PBE0@PBE predicts that wurtzite CdS [P63mc] (ε_biax = -1.2% in the (0001) plane) has a calculated band-gap energy of 2.8 eV. As measured, unstrained CdS (wurtzite, P63mc) has a band gap of 2.42 eV (at Γ). DFT-PBE predicts that Na4AgCl5 [Immm] (uniaxial strain ε = -1.5% along [010]) has an E(ε) − E(0) of 0.858 meV atom⁻¹ and a σ (uniaxial, tension positive) of -0.688 GPa. DFT-PBE predicts that TiSiC2 [P63mc] (ε_biax = +3% in the (0001) plane) has a lowest zone-centre optic mode frequency (negative when imaginary) of 101.7 cm⁻¹. DFT-r2SCAN predicts that SnHfO4 [P-421m] (uniaxial strain ε = +3% along [110]) has a CBM effective mass of 0.41 mₑ. DFT-PBEsol gives PdCo [P-3m1] (remark: not the ground state) a DOS near EF (about ±0.4 eV) of 1.059 states/eV per atom and a maximum local spin moment of 1.864 Bohr magnetons. As measured, PdCo (alloy, Fm-3m) has an ordered moment of 2 μB (for Co, neutron diffuse scattering). DFT-PBE predicts that rocksalt SiC (uniaxial strain ε = +3.6% along [111]) (remark: without LO-TO splitting) has a highest optical phonon frequency at Γ of 335 cm⁻¹. When unstrained SiC (3-layer polytype, F-43m) is measured, the highest zone-centre phonon is 795 cm⁻¹ (Raman). DFT-PBEsol predicts that In3Al3N5P [P3m1] (+2.4% biaxial strain in the (0001) plane) has a DOS near EF (about ±0.4 eV) of 0.106 states/eV per atom and a ⟨σ∥⟩ (tension positive) of 2.966 GPa. DFT-PBEsol gives Li4TaBiNb2O12 [R3] a cell volume per atom of 11 Å3/atom. MACE-MPA-0 (machine-learned potential) gives CdSc2SnO6 [P-6m2] a G_Hill of 20.03 GPa, a Young's modulus E in the Hill approximation of 56.69 GPa, an elastic tensor component C11 of 200.4 GPa, an elastic tensor component C12 of 186.7 GPa, an elastic tensor component C13 of 79.43 GPa and an elastic tensor component C33 of 91.98 GPa. DFT-r2SCAN gives Hf2NbN3 [I4/mmm] (uniaxial strain ε = -1.2% along [001]) an average lateral strain of 0.191 %. DFT-PBEsol gives ordered Al0.75In0.25 [I4/mmm] (ε_biax = +1% in the (001) plane) (remark: doubtful: the k-mesh, or the interpolation on it, may be too coarse; without LO-TO splitting) a highest optical phonon frequency at Γ of 256 cm⁻¹. PET-MAD-S 1.6 (machine-learned potential) predicts that CuPt-ordered In0.5Al0.5P has an elastic tensor component C44 of 32.51 GPa, a Voigt-Reuss-Hill Poisson ratio ν_VRH of 0.282, a theoretical Vickers hardness (Hv, empirical model) of 5.493 GPa, a polycrystalline longitudinal sound velocity of 5.707 km/s, an aggregate shear-wave velocity VS of 3.147 km/s and a Debye temperature from elastic constants of 367.0 K. DFT-PBEsol gives Ga3P2As [P3m1] (shear strain of +4.5% between the [11-20] and [0001] directions) a CBM effective mass of 0.17 mₑ. PET-OMat-S (machine-learned potential) predicts that CaHfH6 [R-3m] has a cell volume per atom of 8 Å3/atom. PET-MAD-S 1.6+D3(BJ) (machine-learned potential) predicts that PbCdSe2 [P3m1] (remark: without LO-TO splitting) has a highest optical phonon frequency at Γ of 177 cm⁻¹. DFT-PBEsol predicts that ordered SnGe1.5Si0.5N4 [Cm] (uniaxial strain ε = -1.2% along [001]) has an E(ε) − E(0) of 1.840 meV atom⁻¹ and a σ (uniaxial, tension positive) of -4.430 GPa. DFT-PBEsol gives Si8CGe7 [Amm2] a DOS near EF (about ±0.4 eV) of 0.080 states/eV per atom. PET-OMat-S (machine-learned potential) predicts that a two-dimensional crystal of BiSbSe3 has a mean in-plane stiffness (2D Young's modulus) of 49.41 N/m. PBE0@PBE gives La5YO9 [P3m1] (ε_biax = +1.5% in the (11-20) plane) (remark: doubtful) a calculated smallest valence-to-conduction band gap at the same k-point of 6.592 eV. PET-MAD-S 1.6 (machine-learned potential) predicts that AlBN2 [P3m1] (+4.5% biaxial strain in the (0001) plane, other dimensions held) has an E(ε) − E(0) of 57.83 meV atom⁻¹ and a ⟨σ∥⟩ (tension positive) of 22.31 GPa. DFT-HSE06 predicts that Cd2PbGeO6 [R3] has a calculated smallest valence-to-conduction band gap at the same k-point of 1.334 eV. DFT-PBEsol predicts that a sheet of MnBi2Te4 has an ionization potential of 4.7 eV. vdW-DF-cx gives HfO2 [P42/nmc] (remark: without LO-TO splitting) a highest optical phonon frequency at Γ of 676 cm⁻¹. As measured, HfO2 (P21/c) has a highest zone-centre phonon of 773 cm⁻¹ (Raman scattering). HSEsol gives MnTiO3 [R3c] a magnetic moment of 0.0 μ_B/atom.